DFT results

We ran r²SCAN+rVV10 on SiTe [R3m] and found that its crystal density is 5.22 g/cc, its decomposition energy ΔE_d (compound minus competing phases) is 316 meV per atom, its crystal binding energy relative to isolated atoms is 3.43 eV atom⁻¹ and its D(E_F) is 0.03 per eV per atom.

We ran HSEsol on Cs₄LiSn₈TeI₃Cl₁₆ [P1] and found that its net spin moment is 0.00 Bohr magnetons per atom.

We ran r2SCAN on CaCoO₃ [Pnma] and found that its shear modulus is 89 GPa and its elastic modulus (E) is 229 GPa.

When ordered HfSe₀.₂₅S₀.₇₅ [P6̄m2] is calculated with r2SCAN, the bulk modulus B_0 is 153 GPa.

We ran r2SCAN on LuScTe2 [R-3m] and found that its atomic volume is 26.5 Å3/atom.

When Ni₂In₃SnO₈ [C2/m] is calculated with r2SCAN, the enthalpy of formation is -1.54 eV atom⁻¹.

We ran r2SCAN on NaCaLa6Al12Th8Si12O20 [R-3m] and found that its decomposition energy ΔE_d (compound minus competing phases) is 64 meV per atom, its crystal binding energy relative to isolated atoms is 6.08 eV atom⁻¹ and its D(E_F) is 0.06 per eV per atom.

Measurements on MgNb2O6 (Pbcn) find an optical gap of 4.2 eV (single crystal, 15 K, optical absorption edge). We ran HSE06 on MgNb₂O₆ (magnesium niobate) [P4₂/mnm] and found that its calculated minimum direct band gap is 3.62 eV and its calculated fundamental gap including spin–orbit effects is 3.58 eV.

When Mg₂Fe₃GeSi₂N₈ [P1] is calculated with r2SCAN, the shear modulus is 84 GPa and the elastic modulus (E) is 218 GPa.

We ran r2SCAN on cubic zirconium vanadate [Pa3̄] and found that its shear modulus is 32 GPa and its elastic modulus (E) is 84 GPa.

When LiB (lithium monoboride) [R3̄m] (spin-orbit: if heavy) is calculated with isotropic Eliashberg theory in r²SCAN, the r2SCAN-based isotropic Migdal–Eliashberg critical temperature corrected for spin-orbit interaction where applicable is 7.1 K.

When CsCdAlP₂ [Cccm] is calculated with r²SCANh, the high-frequency dielectric constant is 6.09, the minimum optical phonon frequency at q = 0 is 14 cm-1 and the wavenumber of the highest vibrational mode at the Brillouin zone center with TO–LO splitting is 417 cm-1.